Computed values

GeLi₄S₆Si(010) surface in Cm, slab thickness = 17.7 Å
functional: PBE+D3
ionisation energy: 6.03 eV

ordered W₀.₄Mo₀.₆N in P6̄m2, neutral antisite tungsten on the molybdenum sublattice (site 1 of 2), 40-atom simulation cell, with respect to the elemental phases
functional: LAK
remark: doubtful: it includes the strain energy of another functional's geometry
E_f: 0.55 eV

S₂SeSn₃Te₃, ultrathin sheet
functional: PBEsol
E_form: -0.18 eV/atom

GeSiO4 in Pmn21, (100) surface, 5.6 Å film
functional: revPBE+D3(BJ)
ionisation energy: 8.07 eV

MgCoGeO4 in Imma, neutral Ge vacancy, 28-atom cell
functional: r2SCAN
calculated electronic gap between occupied and empty levels: 0.882 eV

MnP-type GePd, neutral boron interstitial defect, calculated in a cell of 32 atoms
functional: r2SCAN
density of states within about 0.4 eV of the Fermi energy: 0.309 states/eV per atom

delta-CsI₃Pb
functional: MACE-MPA-0 (machine-learned potential)
volume per atom: 48.7 A^3/atom
expt.: volume = 47.46 Å³/atom (295 K, diffraction)

CuBiOTe in P4/nmm, (100) surface, 6.0 Å film
functional: r2SCAN
workfunction: 3.63 eV

MgTe, (101̄0) surface slab, ca. 7 Å thick
functional: HSE06
ionisation energy: 6.12 eV

ordered GaTe₀.₂₅Se₀.₇₅ in P3m1, bromine substituting for tellurium, substituted fraction x = 1/4
functional: PBE+D3(BJ)
remark: doubtful
net μ_spin per cell: 0.223 μB
max. atomic spin moment ms: 0.014 μB

Co₂Si₂Zr in I4/mmm
functional: revPBE
E_form: -0.76 eV/atom

SnSiS3 in R3c
functional: PBE0@PBE
calculated bandgap energy: 1.92 eV